With HSEsol, we obtain for KInSe2 [C2/c, No. 15] an E_form of -1.04 eV/atom. Calculations on rocksalt zirconium mononitride [Fm-3m, No. 225] with HSEsol yield an atomic volume of 11.7 A^3/atom. Measurements on it find a volume of 11.99 Å³/atom (diffraction). With PBE0, we obtain for ZnCr2O4 (zinc chromite) [Fd-3m, No. 227] (r2SCAN+U relaxed structure) a calculated direct gap Eg^dir of 5.37 eV. With PBE0, we obtain for rhombohedral potassium iodate a unit-cell edge length a of 6.283 Å and a length of lattice vector c of 8.077 Å. Calculations on RbBO2 (rubidium metaborate) [R-3c, No. 167] (using the r²SCAN-relaxed structure) with RPA yield an E_form of -2.49 eV/atom. As measured, it has a formation enthalpy of -971 kJ/mol, or -2.516 eV/atom (298 K). With LAK, we obtain for karrooite (magnesium dititanate) a K0 of 177 GPa. Experiment gives it a bulk modulus of 158 GPa (karrooite, pseudobrookite type, disordered cations, isothermal, K' fixed at 4, high-pressure X-ray diffraction). With vdW-DF3-opt2, we obtain for NaCrSi2O6 pyroxene a m_spin(Cr) of 2.34 μ_B. Experiment gives it an ordered moment of 2.3 μB (for Cr). With vdW-DF-cx, we obtain for rocksalt silver(I) chloride an atomic volume of 20.6 A^3/atom. Measurements on it find a volume of 21.33 Å³/atom (diffraction). With vdW-DF3-opt2, we obtain for zincblende mercuric selenide a calculated bandgap of 0.00 eV. Experimentally, it has a band gap of 0.0 eV (zero-gap material). With r²SCAN+D3, we obtain for forsterite (dimagnesium silicate) [Pnma, No. 62] a K0 of 136 GPa. In experiments on it, the bulk modulus is 127.5 GPa (forsterite, ultrasonic). With hybrid DFT (HSE06), we obtain for zircon-type bismuth orthovanadate an isotropic shear modulus of 39.1 GPa, a Young's modulus (isotropic average) of 106 GPa, an isotropic Poisson's ratio of 0.356, a C11 of 193 GPa, a C12 of 48.5 GPa and a C13 of 91.7 GPa. With SCAN, we obtain for IrSn2 [Fm-3m, No. 225] a unit-cell edge length a of 6.318 Å. When it is measured, a = 6.338 Å (fluorite type). With PBE+D3, we obtain for NaAlGe [P4/nmm, No. 129] an E_form of -0.21 eV/atom. With PBE+D3, we obtain for MgCu2 [Fd-3m, No. 227] an atomic volume of 13.8 A^3/atom. As measured, MgCu2 (Fd-3m) has a volume of 14.42 Å³/atom (diffraction). With hybrid DFT (HSE06), we obtain for BiMn2O5 [Pbam, No. 55] a calculated direct gap Eg^dir of 2.92 eV. When it is measured, the band gap is 1.2 eV (approximate value). With DFT (PBE), we obtain for delafossite copper(I) gallium oxide [R-3m, No. 166] an atomic volume of 11.4 A^3/atom. When CuGaO2 (R-3m) is measured, the volume is 11.32 Å³/atom (diffraction).